Within r2SCAN, Ta4VRu3 [#123] is found to have a reflectance (450 nm) of 58 %, a reflectance (550 nm) of 59 %, a reflectance (633 nm) of 62 % and a reflectance (650 nm) of 62 %.
AlSCl [#29] was studied in r2SCAN+rVV10, where its electron mass within layers equals 0.87 m_e, its electron density of states mass equals 2.1 m_e, its effective density of conduction states at 300 K equals 7.5e+19 per cm³, its distance to the next conduction band equals 0.00 eV, its hole mass equals 3.8 m_e and its hole mass within layers equals 3.2 m_e.
Within r2SCAN, La7Sn3C2 [#65] is found to have an electrons per atom (filled shells, La 5d) of 2.0, an electrons per atom (filled shells, La 4f) of 0.2, a band centre from the Fermi level (filled shells, La 4f) of -1.39 eV, an electrons per atom (filled shells, Sn 5s) of 1.4, a band centre from the Fermi level (filled shells, Sn 5s) of -6.89 eV and an electrons per atom (filled shells, Sn 5p) of 3.0.
La2Ag3Al [#69] was studied in r2SCAN, where its mean Bader basin volume (La) equals 23.6 Å³, its mean Bader basin volume (Ag) equals 26.5 Å³ and its mean Bader basin volume (Al) equals 20.4 Å³.
Within r2SCAN, La2ScCu3Ge4 [#115] is found to have a wavelength (dip in reflectance) of 610 nm and a reflectance (dip in reflectance) of 50 %.
TmRh4Ge2 [#62] was studied in r2SCAN, where its mean Bader basin volume (Tm) equals 13.5 Å³, its mean Bader basin volume (Rh) equals 17.0 Å³ and its mean Bader basin volume (Ge) equals 12.8 Å³.
Ca4FeGa3O10 [P21/c] was studied in r2SCAN+U, where its electron mass (along a) equals 44 m_e and its electron mass (along b) equals 46 m_e.
Mg14ZrCu [#187] was studied in r2SCAN, where its mean Bader charge (Mg) equals 0.60 e, its mean Bader charge (Zr) equals -5.91 e and its mean Bader charge (Cu) equals -2.34 e.
Within r2SCAN+rVV10, GeP2 [#55] is found to have a volume of 21.2 Å³ per atom.
Within r2SCAN, Sc6InSn [#123] is found to have an absorption of a small sphere in water (400 to 700 nm) of 21 μm²/μm³ and an absorption of a small sphere in water (700 to 1350 nm) of 7.1 μm²/μm³.
CaCrAs2 [#166] was studied in r2SCAN, where its unscreened plasma energy of free electrons equals 3.24 eV, its least unscreened plasma energy over polarisations equals 1.47 eV, its lowest plasmon equals 17.06 eV, its sunlight absorbed by an opaque piece equals 57 %, its daylight through a 10 nm film equals 36 % and its width of hyperbolic range equals 0.00 eV.
Fe3Pd3Pt2 [#65] was studied in r2SCAN, where its magnetisation equals 1.22 T and its spin polarisation at Fermi level equals -45 %.
In experiments on KLiYF5 (P21/c), the volume is 13.68 Å³/atom (diffraction). Within r2SCAN, KLiYF5 [#14] is found to have a volume of 13.5 Å³ per atom.
Within r2SCAN+rVV10, ordered RbYbSb0.5P0.5 [#99] is found to have an electron density of states mass of 0.95 m_e, an effective density of conduction states at 300 K of 2.3e+19 per cm³, a distance to the next conduction band of 0.23 eV and a distance to the next valence band of 0.00 eV.
ordered Hg0.5Zn0.5S [#160] was studied in r2SCAN, where its field gradient Vzz (Zn) equals -0.98 ×10²¹ V/m², its field gradient's asymmetry (Zn) equals 0.00, its quadrupole coupling size (Zn) equals 2.90 MHz and its highest NQR line (Zn) equals 0.869 MHz.
Within r2SCAN, MnPtCr2O8 [#65] is found to have a Curie temperature of 244 K, a mean field temperature of 432 K, a Curie Weiss temperature of 37 K and a magnon bandwidth of 240 meV.
Mn4Co5Ga [#123] was studied in r2SCAN, where its plasma frequency equals 3.13 eV, its rms Fermi velocity equals 2.65 ×10⁵ m/s, its resistivity times mean free path equals 15.6 ×10⁻¹⁶ Ω m², its lowest plasma frequency equals 0.30 eV, its highest plasma frequency equals 3.83 eV and its resistivity times mean free path along best axis equals 10.4 ×10⁻¹⁶ Ω m².
Within r2SCAN, B2 PdAl [Pm-3m] is found to have a mean Bader charge (Pd) of -1.81 e and a mean Bader charge (Al) of 1.81 e.
Within r2SCAN+rVV10, CsVAt3 [P63/mmc] is found to have a mean electron effective mass of 2.70 electron masses.
Within r2SCAN+rVV10, Cs4Sm3TmSe8 [R-3m] is found to have a formation energy of -2.03 eV per atom.
Ag3BrF3 [C2/m] was studied in HSE06, where its computed band gap equals 0.00 eV.
ordered LaNi2As1.5P0.5 [#115] was studied in r2SCAN, where its computed band gap equals 0.00 eV.
Sc4HfAu5 [#123] was studied in r2SCAN, where its mean field temperature equals 261 K, its Curie Weiss temperature equals 261 K and its magnon bandwidth equals 336 meV.
Cs2LiGaP2 [Ibam] was studied in r2SCAN+rVV10, where its electron mass (along a) equals 0.47 m_e, its electron mass (along c) equals 0.55 m_e and its electron mass (along b) equals 3.0 m_e.